PBEsol run on BaCaZrTiO6 (F-43m) finished: m_e* = 0.58 m₀
PET-OMat-S+D3(BJ) (machine-learned potential) run on Ba3SrNb2O9 (barium strontium niobium oxide) (P63/mmc), under biaxial strain of -2.25% in the (0001) plane finished: volume = 16.4 Å3/atom; vs experimental value: unstrained Ba3SrNb2O9 (P63/mmc): volume = 16.33 Å³/atom (diffraction)
PBE run on KCu2PBr (I4mm), pressurized to 2 GPa finished: D(E) averaged from about 0.2 eV below to about 0.2 eV above E_F = 0.257 states/eV per atom
revTPSS run on GeSb2S4, two-dimensional crystal (remark: doubtful) finished: valence band maximum below the vacuum level = 5.80 eV
AM05 run on Cs2SnBr4Cl2 (I4/mmm) finished: C33 = 12.39 GPa, C44 = 5.32 GPa, Voigt-Reuss-Hill Poisson ratio ν_VRH = 0.255, longitudinal wave velocity of the polycrystalline aggregate = 1.883 km/s, shear sound speed (polycrystalline) = 1.079 km/s, elastic Debye temperature θ_D = 107.1 K
PBEsol run on PbCo2ZrO6 (lead cobalt zirconium oxide) (P4/mmm), at the lattice parameters of BaCo2ZrO6 (remark: doubtful) finished: D(E) averaged from about 0.2 eV below to about 0.2 eV above E_F = 0.511 states/eV per atom, electron spin polarization in an energy window around E_F = -19.71 %, maximum spin magnetic moment on a single atom = 0.116 μB
PBE run on MgLa2MoO6 (R-3) finished: volume = 12.8 Å3/atom
r2SCAN+rVV10 run on SnPd4Te5Se5 (P3m1), ε_[1-100] = -1.5%, uniaxial finished: mean lateral strain ε_lat = 0.686 %
r2SCAN run on BaLa3Ni2O8 (barium lanthanum nickel oxide) (Amm2) finished: maximum spin magnetic moment on a single atom = 1.460 μB
PBE run on Ni-Mn compound NiMn (P4/mmm), at the lattice parameters of IrMn finished: calculated E_gap = 0.00 eV; vs experimental value: unstrained NiMn (L1_0, P4/mmm): band gap = 0 eV (a metal, no gap)
PBE+D3(BJ) run on ordered W0.75Mo0.25Se1.25Te0.75 (Pm), strained +5.4% in shear between [010] and [001] finished: nearest-neighbor distance averaged over all atoms = 2.576 Å, shortest Te–neighbor distance in the first coordination shell = 2.695 Å, d_max from Te to its first coordination shell = 2.713 Å
PBE run on CsPbSnF5 (cesium lead tin fluoride) (Fmmm) finished: volume = 22.1 Å3/atom
r2SCAN run on ordered TlSn0.5Ge0.5Cl3 (Pm) finished: density = 4.469 g/cm^3, nearest-neighbor distance averaged over all atoms = 2.587 Å, lattice parameter along the a axis = 5.770 Å, b-axis length = 6.984 Å, lattice parameter c = 7.733 Å, cell angle beta (conventional cell) = 104.2 deg
PBE run on InBPSb (Pmm2) finished: formation enthalpy = 0.17 eV/atom
PBE run on BaHfInSi2 (barium hafnium indium silicide) (Cmmm), pressurized to 0.5 GPa finished: lattice parameter along the a axis = 10.90 Å, b-axis length = 11.47 Å, lattice parameter c = 3.887 Å, density = 6.653 g/cm^3, nearest-neighbor distance averaged over all atoms = 2.772 Å, shortest Si–neighbor distance in the first coordination shell = 2.349 Å
MACE-MPA-0 (machine-learned potential) run on FeCoAl2As2 (iron cobalt aluminum arsenide) (R-3m) finished: compression modulus = 82 GPa